Within GFN1-xTB (tight binding), Al4NP2As (Cm) is found to have a shear modulus (Hill average) of 35.44 GPa, a Young's modulus (Hill average) of 91.35 GPa, a Poisson's ratio (Hill average) of 0.289, a Vickers hardness (empirical estimate) of 5.352 GPa, a longitudinal speed of sound in a polycrystal of 6.492 km/s and a transverse speed of sound in a polycrystal of 3.538 km/s.

Cu2GeTe3 (Imm2) (biaxial ε∥ = +2%, (010) plane) was studied in r²SCAN, where its density of states within about 0.2 eV of the Fermi level equals 0.189 states/eV per atom, its energy relative to the unstrained cell equals 7.049 meV/atom and its mean in-plane stress, positive in tension equals 2.022 GPa.

Mo2GaC MAX phase (P63/mmc) (-1% biaxial strain in the (0001) plane) was studied in LDA (VWN), where its density of states within about 0.2 eV of the Fermi level equals 0.558 states/eV per atom.

Within GGA-PBEsol, CoGaSn (F-43m) is found to have a resistivity at 300 K of 13.3 μΩ cm.

IBr3Cl4 (Pm) was studied in HSE06+D3(BJ) (remark: doubtful), where its hole mass (harmonic mean over directions) equals 0.937 m_e.

Within HSE, Hf5TiS6 (P-62m) is found to have a volume of 16.7 Å³/atom.

3R-MoSe2 was studied in LDA (VWN), where its computed band gap equals 0.85 eV. Experiment gives MoSe2 (3-layer polytype, R3m) an optical gap of 1.51 eV (nanostructure, 2 layers, photoluminescence).

Within PET-OMat-S (machine-learned potential), Ir5Au (P4/mmm) is found to have a volume of 15.1 Å³/atom.

ZrAuAl (F-43m) was studied in DFT-LDA, where its hole mass (harmonic mean over directions) equals 0.245 m_e, its shear modulus (Hill average) equals 60.75 GPa, its Young's modulus (Hill average) equals 158.8 GPa, its elastic constant C11 equals 204.0 GPa and its elastic constant C12 equals 103.2 GPa.

Within GGA-PBEsol, Pb2Cd2SSe3 (Pm) is found to have a lattice constant a of 7.106 Å, a lattice constant b of 4.116 Å, a lattice constant c of 7.119 Å, a density of 7.681 g/cm³, a mean distance to the nearest neighbour of 2.834 Å and a β of the conventional cell of 109.4 °.

ordered Al0.5In0.5Ni (P63/mmc) was studied in HSE12, where its density of states within about 0.2 eV of the Fermi level equals 0.282 states/eV per atom.

In4AsPSb2 (Cm) was studied in GGA-PBEsol, where its longitudinal speed of sound in a polycrystal equals 3.864 km/s, its transverse speed of sound in a polycrystal equals 2.082 km/s and its elastic Debye temperature equals 221.5 K.

Within GGA-PBEsol, ZnInAlSe3S (P1) is found to have an electron effective mass of 0.17 m_e.

Within PET-MAD-S 1.6 (machine-learned potential), NaSrInF6 (P312) is found to have an elastic constant C44 of 35.50 GPa, a Poisson's ratio (Hill average) of 0.331, a longitudinal speed of sound in a polycrystal of 4.494 km/s, a transverse speed of sound in a polycrystal of 2.258 km/s and an elastic Debye temperature of 299.7 K.

Within r2SCAN+rVV10, Pd3In (Pm-3m) is found to have a formation energy of -0.47 eV/atom. Measurements on Pd3In (I4/mmm) find a formation enthalpy of -212.6 kJ/mol, or -0.5509 eV/atom (powder, 320 K, liquid-tin solution calorimetry).

Within DFT-LDA, BaSrLaTaO6 (R3) is found to have a volume of 15.1 Å³/atom.

Within r2SCAN+rVV10, La3AuGa2 (P4/mmm) (-2.25% (001) biaxial strain, out-of-plane dimension fixed) is found to have a density of states within about 0.2 eV of the Fermi level of 0.825 states/eV per atom, an energy relative to the unstrained cell of 10.77 meV/atom and a mean in-plane stress, positive in tension of -3.028 GPa.

Within SG4, InGa2P3 (P3m1) (+1.6% biaxial strain in the (0001) plane, other dimensions held) is found to have an energy relative to the unstrained cell of 5.977 meV/atom and a mean in-plane stress, positive in tension of 2.796 GPa.

Within SevenNet-l3i5 (machine-learned potential), KPtF6 (R-3) is found to have a bulk modulus of 15 GPa.

Within Hartree-Fock, SbSBr (P3m1) is found to have a computed smallest direct gap of 6.683 eV. When SbSBr (Pnma) is measured, the band gap is 2.2 eV (single crystal, photoconductivity spectrum).

Within DFT-LDA, Y3Fe2Hg (P4/mmm) (remark: not the ground state) is found to have a magnetic moment of 0.34 μB/atom.

Within r2SCAN50, Ga5AlP2Sb4 (P3m1) is found to have a computed smallest direct gap of 2.334 eV.

PbCl2 (Fm-3m) was studied in PET-OMat-S (machine-learned potential), where its formation energy equals -1.34 eV/atom. In experiments on PbCl2 (C23, Pnma), the formation enthalpy is -359.4 kJ/mol (298.15 K).

Sr2Pb (Fm-3m) was studied in DFT-LDA, where its volume equals 40.5 Å³/atom. In the lab, Sr2Pb (Pnma) shows a volume of 38.47 Å³/atom (diffraction).